CN3Ti5 [R3]
functional: PBEsol
atomic volume: 10.4 Å^3/atom

Pt6CuPb [Fm-3m]
functional: r2SCAN+rVV10
atomic volume: 15.6 Å^3/atom

PbS3Sc4 [I4/mmm]
functional: r2SCAN+rVV10
atomic volume: 19.8 Å^3/atom

B6Ni21Sc2 [Fm-3m]
functional: r2SCAN
atomic volume: 9.9 Å^3/atom
measured: volume 10.25 Å³/atom (293 K, diffraction)

KPt4Y [P-3m1]
functional: r2SCAN
atomic volume: 19.3 Å^3/atom

KSe32Sn30Tc [P1]
functional: r2SCAN+rVV10
atomic volume: 27.1 Å^3/atom

BaCaCs2H6 [Fm-3m]
functional: r2SCAN
atomic volume: 23.1 Å^3/atom

Ge2S3Sn [Pmn21]
functional: r2SCAN+rVV10
atomic volume: 22.2 Å^3/atom

Fe12O32P7Si [P1]
functional: r2SCAN+U
atomic volume: 11.6 Å^3/atom

ZrPd2 [I4/mmm]
functional: r2SCAN
atomic volume: 17.2 Å^3/atom

BaLa2Se5Zn [Pnma]
functional: r2SCAN+rVV10
atomic volume: 28.4 Å^3/atom

KSc9Mg9B30 [P31m]
functional: LDA
atomic volume: 12.0 Å^3/atom

Al4As6O21 [P-62c]
functional: r2SCAN
atomic volume: 15.8 Å^3/atom

AlN3Sc4 [Pmmn]
functional: r2SCAN
atomic volume: 13.5 Å^3/atom

Al8Ge10Tc9 [I4mm]
functional: r2SCAN
atomic volume: 14.2 Å^3/atom

KLiGe4Si2P6 [Pm]
functional: r2SCAN
atomic volume: 23.1 Å^3/atom